SevenNet-l3i5 (machine-learned potential) run on hexagonal AgRu3Si2 (#191) finished: elastic constant C44 = 73.20 GPa
PBE+D3(BJ) run on trigonal Al2PAs (#156), biaxially strained by +3% in the (0001) plane finished: lowest optical phonon at the zone centre (negative if imaginary) = 87.69 cm⁻¹
PW91 run on rhombohedral Li2ZrWO6 (#146) finished: calculated smallest direct gap = 3.253 eV
DFT-PBE run on MoReS3Se (P3m1) (remark: doubtful: it includes the strain energy of another functional's geometry) finished: energy of formation = -0.52 eV/atom
SCAN run on galena (PbS) (#225), +3.6% [111] uniaxial strain finished: energy relative to the unstrained cell = 5.833 meV/atom, uniaxial stress, positive in tension = 2.117 GPa
PBE+D4 run on rock-salt LiCl (Fm-3m), +3% biaxial strain in the (110) plane finished: volume = 17.4 Å³/atom; vs lab value: unstrained LiCl (Fm-3m): volume = 17.00 Å³/atom (diffraction)
DFT-PBE run on wurtzite CdTe (P63mc), -0.5% uniaxial strain along [0001] finished: lattice constant a = 4.682 Å, lattice constant c = 7.628 Å, density = 5.505 g/cm³, mean distance to the nearest neighbour = 2.864 Å, shortest distance from Te to its first shell of neighbours = 2.864 Å, longest distance from Te to its first shell of neighbours = 2.866 Å; vs lab value: unstrained CdTe (hexagonal, P63mc): a = 4.57, c = 7.47 Å; unstrained CdTe (wurtzite, P63mc): density = 5.9 g/cm³ (300 K)
PBE+D3(BJ) run on orthorhombic Sb2Se3 (#62), biaxially strained by +2% in the (100) plane finished: calculated smallest direct gap = 0.842 eV; vs lab value: unstrained Sb2Se3 (orthorhombic, Pnma): smallest direct gap = 1.17 eV (298 K)
DFT-PBE run on tetragonal TaNbO4 (#109) (remark: doubtful: it includes the strain energy of another functional's geometry) finished: energy of formation = -2.57 eV/atom
rev-vdW-DF2 run on orthorhombic MnTiO2Br2 (#25) finished: volume = 18.7 Å³/atom
DFT-PBE run on monoclinic HfGeSiN4 (#8), biaxially strained by +2.4% in the (001) plane finished: volume = 11.7 Å³/atom
PBE0@PBE run on GaB3N2As2 (Pmm2) finished: calculated band gap = 1.55 eV
DFT (LDA) run on monoclinic InSe finished: calculated smallest direct gap = 1.084 eV; vs lab value: InSe (layered): smallest direct gap = 1.42 eV (optical)
DFT-PBE run on orthorhombic Ti2GaAl (#47), biaxially strained by +1% in the (001) plane finished: longest distance from Ga to its first shell of neighbours = 2.853 Å, strain normal to the (001) plane = -0.702 %
MACE-MPA-0 (machine-learned potential) run on monoclinic AlGaO3 finished: volume = 10.2 Å³/atom
DFT (r2SCAN) run on rhombohedral La2YAlO6 (#148) (remark: doubtful: it includes the strain energy of another functional's geometry) finished: energy of formation = -3.67 eV/atom
DFT-PBE run on tetragonal TaNbSe8 (#89), biaxially strained by -0.75% in the (001) plane finished: volume = 22.9 Å³/atom
DFT-PBE run on Fe2Ni (I4/mmm), +1.6% biaxial strain in the (001) plane, other dimensions held finished: mean distance to the nearest neighbour = 2.529 Å, shortest distance from Fe to its first shell of neighbours = 2.529 Å, longest distance from Fe to its first shell of neighbours = 2.638 Å
PBE0@PBE run on rhombohedral Ge2SiN4 (#160) finished: calculated band gap = 3.89 eV
DFT-PBE run on Sb2Se2Te, two-dimensional structure finished: mean in-plane Young's modulus of the sheet = 58.37 N/m
PET-OMat-S (machine-learned potential) run on FeTaO2S2 (P2/m) finished: elastic Debye temperature = 379.7 K
PBE+D3 run on tetragonal La2Cu2Ag (#127) finished: volume = 23.2 Å³/atom
PET-OMat-S (machine-learned potential) run on cubic Ti3Sn (#225) finished: energy of formation = -0.20 eV/atom
EAM (force field) run on orthorhombic Co2Pt3PdNi2 (#25), biaxially strained by -1% in the (100) plane finished: volume = 12.7 Å³/atom